Computed values

compound & space group & system & experiment & theory & result \\
\hline
Be1 Cu2 Sn1 Te4 & I-4, No. 82 & - & - & r2SCAN & calculated Eg (direct) 0.465 eV \\
La3Y2LuO9 & P3m1 & -2.25% biaxial strain in the (10-10) plane & - & HSE12s & calculated Eg (direct) 5.116 eV \\
F1 Lu1 O3 Se1 & P-1, No. 2 & (001) plane strained biaxially by -1.5% & - & r2SCAN & calculated Eg (direct) 4.840 eV \\
2H-elemental silicon & - & - & Si (phase not stated): smallest direct gap 3.4 eV (4.2 K, at the Γ point) & TPSS & calculated Eg (direct) 1.242 eV \\
Al1 In1 N3 Sc1 & P3m1, No. 156 & uniaxial strain ∥ [0001]: +2.4%, transverse dimensions constant & - & HSE06 & calculated Eg (direct) 1.855 eV \\
carbon bisulfide & Cmce, No. 64 & under 2 GPa & - & HSE06+D3 & calculated Eg (direct) 3.595 eV; 50th-percentile optical transition energy 5.185 eV \\
Co4P4Se3S & R3 & - & - & HSE06 & calculated Eg (direct) 2.164 eV; direction-averaged hole mass mh (harmonic mean) 0.316 m₀ \\
LaScOSe2 & P4/nmm & - & - & HSE06 & calculated Eg (direct) 0.866 eV \\
ordered In0.6Al0.4P0.2Sb0.8 & C2, No. 5 & (001) plane strained biaxially by +3% & - & r2SCAN50 & calculated Eg (direct) 2.677 eV \\
Sc2 Se2 Te1 & Immm, No. 71 & (001) plane strained biaxially by +0.5% & - & r2SCAN0 & calculated Eg (direct) 3.027 eV \\
lithium metaantimonate & R-3c, No. 167 & - & - & PBEsol & calculated Eg (direct) 2.219 eV \\
cadmium metaborate & I4/m, No. 87 & uniaxially strained by -1.2% along [001] & - & HSE06 & calculated Eg (direct) 5.202 eV; direction-averaged hole mass mh (harmonic mean) 1.541 m₀; E(ε) − E(0) 2.088 meV per atom; uniaxial stress (tension positive) -4.745 GPa \\
Cu2Al2GeO6 & C2/m & - & - & HSE06 & calculated Eg (direct) 3.071 eV \\
Zr3Pt2NiSi3 & P3m1 & on the lattice of Ti3Pt2NiSi3 & - & DD-RSH-CAM & calculated Eg (direct) 1.554 eV \\
ordered Hg0.25Zn0.75S0.875Se0.125 & P3m1, No. 156 & - & - & HSE06 & calculated Eg (direct) 1.823 eV; direction-averaged hole mass mh (harmonic mean) 0.573 m₀ \\
Bi1 Cu1 O8 W2 & P1, No. 1 & - & smallest direct gap 1.95 eV (powder, optical absorption) & GW (G0W0 from r2SCAN) & calculated Eg (direct) 2.139 eV \\
Zr3Pt2Se10 & C2/m & - & - & r2SCAN+D3(BJ) & calculated Eg (direct) 0.690 eV \\
Al1 O6 Sc1 Y2 & C2/m, No. 12 & - & - & HSE06 & calculated Eg (direct) 5.891 eV; direction-averaged hole mass mh (harmonic mean) 1.040 m₀ \\
cubic perovskite strontium zirconium trioxide & - & - & - & rSCAN & calculated Eg (direct) 4.180 eV \\
zincblende boron monoarsenide & - & - & smallest direct gap 4.12 eV (zinc blende, 300 K, spectroscopic ellipsometry) & GW (G0W0 from PBE) & calculated Eg (direct) 4.148 eV \\
C26H8F4N4S2 & P21/c & at 0.5 GPa & - & r2SCAN & calculated Eg (direct) 0.374 eV \\
C5H6N2O4 & P-1 & +1% biaxial strain in the (010) plane & - & HSE06+D3 & calculated Eg (direct) 5.001 eV \\
C12H12N2Te2 & P-1, No. 2 & uniaxially strained by -1.2% along [001] & - & DD-RSH-CAM & calculated Eg (direct) 3.125 eV \\
As1 K1 Rb2 & P6_3/mmc, No. 194 & (0001) plane strained biaxially by +1% & - & HSE06 & calculated Eg (direct) 0.569 eV; E(ε) − E(0) 0.686 meV per atom; average in-plane normal stress (+ tensile, − compressive) 0.300 GPa \\